First-principles data

We ran SCAN on Li2CdZnGeO5 (space group P2_1, no. 4) and found that its net magnetic moment μ is 0.00 μB per atom.

When Lu6Os7Ga16 (space group Fm-3m, no. 225) is calculated with r2SCAN, the net magnetic moment μ is 0.00 μB per atom.

We ran r2SCAN on BeGaAsTe (space group I2_12_12_1, no. 24) and found that its net magnetic moment μ is 0.00 μB per atom.

We ran r2SCAN+rVV10 on Cd2TeS (space group Pna2_1, no. 33) and found that its net magnetic moment μ is 0.00 μB per atom.

We ran r2SCAN+rVV10 on Ir4Si3As2Te3 (space group P-1, no. 2) and found that its net magnetic moment μ is 0.00 μB per atom.

When ZrZnGa22As24 (space group Imm2, no. 44) is calculated with r2SCAN, the net magnetic moment μ is 0.00 μB per atom.

When Mg3In2Te4 (space group P-3m1) is calculated with r2SCAN+rVV10, the net magnetic moment μ is 0.00 μB per atom.

When Mg3NiO4 (space group Pm-3m) is calculated with r2SCAN+U, the net magnetic moment μ is 0.00 μB per atom.

When cavoite (CaV3O7) is calculated with r2SCAN+U (remark: the magnetic order is undecided), the net magnetic moment μ is 0.00 μB per atom.

We ran r2SCAN on TiWB3 (space group Cmcm, no. 63) and found that its net magnetic moment μ is 0.00 μB per atom.

When Cs2NiAl4Si2 (space group Ccce) is calculated with r2SCAN+rVV10, the net magnetic moment μ is 0.00 μB per atom.

When Ca3CrN3 (space group Cmcm, no. 63) is calculated with r2SCAN, the net magnetic moment μ is 0.00 μB per atom.

We ran r2SCAN on LaAcP2 (space group R-3m, no. 166) and found that its net magnetic moment μ is 0.00 μB per atom.

We ran r2SCAN on FeCu (space group Cmme, no. 67) and found that its net magnetic moment μ is 0.00 μB per atom. Measurements on FeCu (alloy, Fm-3m) find a saturation moment per atom of 1.162 μB (0 K, saturation magnetization).

We ran r2SCAN+rVV10 on La3InO6 (space group Cmc21) and found that its net magnetic moment μ is 0.00 μB per atom.

When KCa4Hg2GaC16 (space group P3m1) is calculated with r2SCAN+rVV10, the net magnetic moment μ is 0.00 μB per atom.

We ran r2SCAN on Li5BiMgSn5O16 (space group C222_1, no. 20) and found that its net magnetic moment μ is 0.00 μB per atom.

When Na5Al32Ge4 (space group P4mm) is calculated with r2SCAN+rVV10 (remark: the magnetic order is undecided), the net magnetic moment μ is 0.02 μB per atom.

When Hf3Hg2N2 (space group R-3m, no. 166) is calculated with r2SCANh, the net magnetic moment μ is 0.00 μB per atom.

We ran r2SCAN on LuZrF7 (space group P2_1, no. 4) and found that its net magnetic moment μ is 0.00 μB per atom.

When In7AsP6 (space group Cmc2_1, no. 36) is calculated with r2SCAN+rVV10, the net magnetic moment μ is 0.00 μB per atom.

When BaMg2AsN (space group Cmcm, no. 63) is calculated with r2SCAN, the net magnetic moment μ is 0.00 μB per atom.

We ran r2SCAN on Be4CdPo4Te (space group I-4, no. 82) and found that its net magnetic moment μ is 0.00 μB per atom.

We ran PBEsol on Mg3RuIr6ZnP6 (space group R-3m, no. 166) and found that its net magnetic moment μ is 0.00 μB per atom.

When HfTi2TaVC5 (space group Cm) is calculated with r2SCAN (remark: the magnetic order is undecided), the net magnetic moment μ is 0.00 μB per atom.

We ran r2SCAN+rVV10 on Bi2Sn4SiO13 (space group C2/c, no. 15) and found that its net magnetic moment μ is 0.00 μB per atom.

We ran r2SCAN on NaY2PS2 (space group P-3m1) and found that its net magnetic moment μ is 0.00 μB per atom.

When Li7TlGa8Te16 (space group P-4) is calculated with r2SCAN, the net magnetic moment μ is 0.00 μB per atom.

We ran r2SCAN on CdSnSe2 (space group R-3m, no. 166) and found that its net magnetic moment μ is 0.00 μB per atom.

When RuGaAl (space group Fdd2, no. 43) is calculated with HSE06, the net magnetic moment μ is 0.00 μB per atom.

We ran r2SCAN+rVV10 on Ba3W2O9 (space group R-3c) and found that its net magnetic moment μ is 0.00 μB per atom.

We ran r2SCAN on TaRePtZn (space group F-43m) and found that its net magnetic moment μ is 0.00 μB per atom.